Simulation summary

Within r²SCAN+rVV10, SnBiSbTe4 (space group R3m) is found to have a calculated lowest direct band-gap energy E_dir of 0.400 eV.
Within HSE06@PBE, the Li3PS2Se2 (100) surface (space group P-42_1m) (15.4 Å film) is found to have a calculated lowest direct band-gap energy E_dir of 2.887 eV.
The (110) surface of Cs2HgO2 (space group I4/mmm) (12.8 Å film) was studied in PBE, where its calculated lowest direct band-gap energy E_dir equals 2.111 eV.
Within LDA, the laurionite-type HPbOBr (100) surface (10.9 Å film) (remark: doubtful: the cell isn't fully relaxed) is found to have a calculated lowest direct band-gap energy E_dir of 2.918 eV.
Within PBE, the SnPbSTe (11-20) surface (space group R3m) (8.8 Å film) is found to have a calculated lowest direct band-gap energy E_dir of 1.108 eV.
the Ge5SSeTe3 (010) surface (space group Cm) (8.2 Å film) was studied in PBE, where its calculated lowest direct band-gap energy E_dir equals 0.891 eV.
Within PBE0@PBE, the (010) surface of YF3 (space group Pnma) (6.9 Å film) is found to have a calculated lowest direct band-gap energy E_dir of 10.12 eV.
An atomically thin sheet of berndtite (tin disulfide) (space group P-3m1) (1 layer) was studied in rVV10, where its calculated lowest direct band-gap energy E_dir equals 1.665 eV. When bulk SnS2 (P-3m1) is measured, the smallest direct gap is 2.88 eV (optical measurement).
α-cristobalite germanium dioxide (space group P4_12_12) was studied in LAK, where its calculated lowest direct band-gap energy E_dir equals 3.902 eV. Experimentally, GeO2 (rutile, P42/mnm) has a band gap of 4.68 eV (10 K, optical absorption).
AlInO3 (space group P63/mmc) was studied in PBE0@PBE, where its calculated lowest direct band-gap energy E_dir equals 5.063 eV.
Within HSE06, the Al2AsBi (11-20) surface (space group R3m) (4.2 Å film) is found to have a calculated lowest direct band-gap energy E_dir of 2.308 eV.
Within rev-vdW-DF2, an atomically thin sheet of SnGeS4 (space group I4_1/a) (2 layers) is found to have a calculated lowest direct band-gap energy E_dir of 1.179 eV.
LiZnN (lithium zinc nitride) (space group F-43m) was studied in PBE, where its calculated lowest direct band-gap energy E_dir equals 0.700 eV. As measured, LiZnN (F-43m) has a band gap of 1.91 eV (at an unstated temperature).
Within HSE06, YScN2 (space group P4/mmm) is found to have a calculated lowest direct band-gap energy E_dir of 1.016 eV.
A (010) film of ScIn2AlN4 (about 8 Å thick (on the ordered crystal's own axes)) was studied in r²SCAN+SOC, where its calculated lowest direct band-gap energy E_dir equals 1.538 eV.
An atomically thin sheet of SnPtSe4 (space group P2/m) (2 layers) was studied in rVV10, where its calculated lowest direct band-gap energy E_dir equals 0.950 eV.